[SevenNet-l3i5 (machine-learned potential)] CuSnAsSb [R3m]: B0 = 52 GPa
[AK13] ordered Ga0.6In0.4As0.8Sb0.2 [Cm]: conduction-band effective mass = 0.05 m0
[TM] Ba2SrSi6 [R-3]: volume = 24 Å³/atom
[SevenNet-0 (machine-learned potential)] SnSi3Ge6 [Cm], +3.38% shear strain between [010] and [100] (remark: without LO-TO splitting): maximum zone-center phonon frequency (no LO-TO splitting) = 336 cm⁻¹
[GGA-PBEsol] ordered Sr0.75Ba0.25O [Pm-3m] (remark: without LO-TO splitting): maximum zone-center phonon frequency (no LO-TO splitting) = 292 cm⁻¹
[PET-MAD-S 1.6+D3(BJ) (machine-learned potential)] AuPbAs [R3m]: B0 = 43 GPa
[optB88-vdW] PtAl7 [P2/m]: volume = 16 Å³/atom
[PET-OMAD-S (machine-learned potential)] δ-NbNi3, +1% uniaxial strain along [010]: volume = 12 Å³/atom [observed: unstrained NbNi3 (Pmmn): volume 12.44 Å³/atom (diffraction)]
[BEEF-vdW] Li6SbAs [P-6m2], 1 + 1 superlattice: ΔHf = -0.7 eV atom⁻¹
[PBEsol+D3(BJ)] MgAl8 [I4/mmm]: volume = 16 Å³/atom
[Tersoff (force field)] ZnO [P3m1], +1.2% biaxial strain in the (0001) plane: E_strain = 2.331 meV per atom, average in-plane normal stress (+ tensile, − compressive) = 2.647 GPa
[r²SCAN] Al3AsSb2 [P3m1]: volume = 27 Å³/atom
[GGA-PBEsol] MgCd2Be2Te5 [I-4m2], +1.12% shear strain between [001] and [110]: static relative permittivity = 10
[GGA-PBEsol] Cd3Be3S2Se4 [P3m1] (remark: without LO-TO splitting): maximum zone-center phonon frequency (no LO-TO splitting) = 594 cm⁻¹
[PET-OMAD-S (machine-learned potential)] Zr6Al2GaC3 [C2/m]: lowest q = 0 optical phonon frequency ν_opt (minus sign if imaginary) = 93.13 cm⁻¹
[MACE-MPA-0 (machine-learned potential)] ScMoSnN [P63mc]: lowest q = 0 optical phonon frequency ν_opt (minus sign if imaginary) = 53.63 cm⁻¹